First-principles data

rock salt-type ZnO:Na,Ga (25% Na, 25% Ga, relative to all cations), unstressed, disorder represented by a single Zn24Na12Ga12O48 quasirandom cell by DFT-LDA (remark: not checked against measurements) → a-axis lattice parameter 4.253 angstrom
Ba-doped polar orthorhombic HfO2 (Pca2₁) with Ba on 3.12% of cation sites and charge-compensating vacancies on 1.56% of O sites, (001) film, +1% biaxial strain, one Hf31BaO63 SQS by DFT (PBEsol) (remark: not checked against measurements) → a-axis lattice parameter 5.301 angstrom, lattice constant b 5.071 angstrom, lattice parameter c 5.038 angstrom
polar orthorhombic (Pca21) ZrO2 with Ce on 12.5% of the cation sites, unstressed, disorder represented by a single Zr28Ce4O64 quasirandom cell by HSE06 hybrid DFT (remark: not checked against measurements) → a-axis lattice parameter 5.306 angstrom, lattice constant b 5.106 angstrom, lattice parameter c 5.136 angstrom
zinc-blende-type Al0.75Sc0.25N alloyed with Lu at a cation fraction of 12.5%, unstressed, disorder represented by a single Al30Sc12Lu6N48 quasirandom cell by DFT-LDA (remark: not checked against measurements) → a-axis lattice parameter 4.541 angstrom
La-doped rutile TiO2 with 2 La replacing Ti and 1 O vacancy per 12 formula units, lowest-energy configuration found, relaxed to zero stress, space group P1, parent rutile axes with a ≤ b by r2SCAN+rVV10 (remark: not checked against measurements; the rutile cell is probably only metastable; the rutile cell is partly reconstructed; the rutile cell can't hold a distortion that may lower it) → cell length a 4.503 angstrom, lattice parameter b 4.707 angstrom, c 3.222 angstrom, formula unit volume V_fu 33.95 Å³, largest deviation of α, β or γ from 90° 4.9 deg
perovskite SrSnO3, (001) film at +1% biaxial strain, space group Pnma, pseudocubic axes a ≤ b by r2SCAN+rVV10 (remark: not checked against measurements) → cell length a 4.078 angstrom, lattice parameter b 4.078 angstrom, c 4.005 angstrom, formula unit volume V_fu 66.60 Å³, mean interoctahedral B–X–B bond angle 158.1 deg
Yb-doped polar orthorhombic ZrO2 (Pca2₁) with Yb on 18.8% of cation sites and charge-compensating vacancies on 4.69% of O sites, unstressed, disorder represented by a single Zr26Yb6O61 quasirandom cell by r2SCAN+rVV10 (remark: not checked against measurements; the polar phase is strongly distorted) → a-axis lattice parameter 5.228 angstrom, lattice constant b 5.125 angstrom, lattice parameter c 5.136 angstrom
Gd-substituted wurtzite GaN (33.3% cation-site substitution), (0001) film, -3% biaxial strain, one Ga32Gd16N48 SQS by DFT (PBEsol) (remark: not checked against measurements) → a-axis lattice parameter 3.303 angstrom, lattice parameter c 5.514 angstrom
rocksalt-structured Al0.83Sc0.17N with substitutional Ga at a cation fraction of 16.7%, unstressed, disorder represented by a single Al32Sc8Ga8N48 quasirandom cell by r2SCAN+rVV10 → a-axis lattice parameter 4.155 angstrom
zinc blende GaN with Mg on 8.33% of the cation sites and O on 8.33% of the anion sites, stress-free, one quasi-random Ga44Mg4N44O4 cell by r2SCAN meta-GGA (remark: not checked against measurements) → a-axis lattice parameter 4.510 angstrom
In-doped wurtzite ZnO with In on 4.17% of cation sites and charge-compensating vacancies on 2.08% of cation sites, unstressed, disorder represented by a single Zn45In2O48 quasirandom cell by HSE06 hybrid DFT (remark: not checked against measurements) → a-axis lattice parameter 3.268 angstrom, lattice parameter c 5.219 angstrom
Dy-substituted wurtzite GaN (8.33% cation-site substitution), unstressed, disorder represented by a single Ga44Dy4N48 quasirandom cell by r2SCAN+rVV10 (remark: not checked against measurements) → a-axis lattice parameter 3.231 angstrom, lattice parameter c 5.214 angstrom
L12 LaSn3 by DFT (PBEsol) (remark: the lattice has imaginary phonons at 295 K in one or more functionals) → a-axis length 4.7338 angstrom [experiment: a = 4.774 Å (quoted from Gambino et al.)]
LiAg2Al (Fm-3m) by RPBE → a-axis length 6.4207 angstrom [experiment: a = 6.316 Å (diffraction)]
CaPd2As2 (I4/mmm) by r2SCAN meta-GGA → a-axis length 4.298 angstrom, c 10.241 angstrom [experiment: a = 4.282, c = 10.088 Å (ThCr2Si2-type, collapsed tetragonal, powder XRD)]
Lu-substituted wurtzite AlN (41.7% cation-site substitution), unstressed, disorder represented by a single Al28Lu20N48 quasirandom cell by DFT (PBEsol) (remark: not checked against measurements) → a-axis lattice parameter 3.372 angstrom, lattice parameter c 5.124 angstrom